Q: What does r2SCAN give for YIn5O9 (Cm)?
A: The average ε_∞ is 4.613 and the zero-frequency electronic refractive index (directional average) is 2.148.

Q: What does r2SCAN give for scheelite-type calcium wolframate?
A: The volume per atom is 13.0 A^3/atom.
As measured, it has a volume of 13.02 Å³/atom (298 K, diffraction).

Task: estimate the HSE06 result for TaNi (P4/nmm).
Answer: volume per atom 14.2 A^3/atom

Task: estimate the r2SCAN result for CdZn₅S₅Se (P3m1).
Answer: lowest zone-center optical phonon frequency (negative if imaginary) 33.67 cm⁻¹, lattice thermal conductivity at 300 K, averaged over x, y and z 10.05 W/(m·K), lattice thermal conductivity κ_⊥ (normal to c) at 300 K 11.56 W/(m·K) and direction-averaged lattice contribution to the thermal conductivity at 300 K with every element isotopically pure 10.49 W/(m·K)

Task: estimate the HSE06+D3(BJ) result for GaBr₂I (P1̄) (at a pressure of 2 GPa).
Answer: calculated band gap 3.45 eV

Q: What does SG4 give for MgZrIrGa (F-43m)?
A: The heat of formation is -0.59 eV atom⁻¹.

Q: What does mBEEF give for Sr3CaO4 (Pm-3m) (+1% uniaxial strain along [001])?
A: The calculated band gap is 4.03 eV.

Q: What does HSE06 give for TaTiCo₄Al₄ (Cmmm)?
A: The heat of formation is -0.40 eV atom⁻¹.

Q: What does HSE06 give for Cs₂KCdF₆ (C2/m)?
A: The near-Fermi-level density of states (DOS, window half-width ≈ 0.2 eV) is 0.938 states/eV per atom.

Task: estimate the PBEsol result for Sr₂ThLi₂S₅ (C2/m).
Answer: heat of formation -1.90 eV atom⁻¹

Task: estimate the LAK result for CaMgZnAl (F-43m).
Answer: near-Fermi-level density of states (DOS, window half-width ≈ 0.2 eV) 0.270 states/eV per atom and Fermi velocity averaged over the Fermi surface 10.27 10⁵ m/s

Q: What does r2SCAN give for MgBeZn₄Se₆ (P3m1)?
A: The orientationally averaged effective hole mass (harmonic average) is 0.397 m_e.

Task: estimate the LDA result for HfAl2Mn3 (P4/mmm) (+1.8% shear strain between [100] and [001]).
Answer: near-Fermi-level density of states (DOS, window half-width ≈ 0.2 eV) 1.296 states/eV per atom, spin polarisation near the Fermi level -49.17 % and maximum local spin moment 2.127 μ_B

Q: What does HSE06 give for Ga₂Se₂Te (I4₁md) (-4.5% biaxial strain parallel to (110))?
A: The perpendicular strain ε_⊥ along the (110) normal is 3.358 %.

Task: estimate the MACE-MPA-0 (machine-learned potential) result for CaScSe₂ (P4/mmm) (remark: without LO-TO splitting).
Answer: maximum zone-center phonon frequency (no LO-TO splitting) 223 cm⁻¹

Task: estimate the HSE06 result for Ga₃AlBi₃As (Pm).
Answer: lowest zone-center optical phonon frequency (negative if imaginary) 30.68 cm⁻¹

Task: estimate the PBEsol result for ordered AlAs₀.₂₅Sb₀.₇₅ (P4̄m2).
Answer: average electron effective mass 0.15 m_e

Task: estimate the HSE06+D3 result for InBr₃ (indium tribromide) (C2/m).
Answer: volume per atom 32.7 A^3/atom
Measurements on InBr3 (C2/m) find a volume of 30.33 Å³/atom (diffraction).

Task: estimate the r2SCAN result for NbAuAl (P6₃/mmc).
Answer: cell parameter a 4.438 Å, c-axis length 5.877 Å, ρ 10.50 g/cm³ and ⟨d_NN⟩ 2.688 Å

Q: What does PBEsol give for Pd₅ZnSe (P4/mmm)?
A: The heat of formation is -0.33 eV atom⁻¹.

Task: estimate the r²SCAN+D3(BJ)-ATM result for KAlGeO₄ (I4̄).
Answer: average electron effective mass 0.48 m_e

Task: estimate the PBEsol result for Zr₂Pt₂GaSb (I4̄2d).
Answer: lowest zone-center optical phonon frequency (negative if imaginary) 97.90 cm⁻¹

Task: estimate the r²SCAN+SOC result for AlW₄ (I4/m).
Answer: near-Fermi-level density of states (DOS, window half-width ≈ 0.2 eV) 0.474 states/eV per atom

Task: estimate the mBJ result for MgLaCuP₂ (P3m1).
Answer: orientationally averaged effective hole mass (harmonic average) 0.586 m_e